Simulation summary

CdAg2GeS4 [No. 121]
functional: DFT-PBEsol
calculated widest gap in the density of states around EF: 0.422 eV
calculated energy gap between occupied and unoccupied states: 0.422 eV
experiment: CdAg2GeS4 (Pna21): band gap 2.32 eV (UV/vis/NIR diffuse reflectance)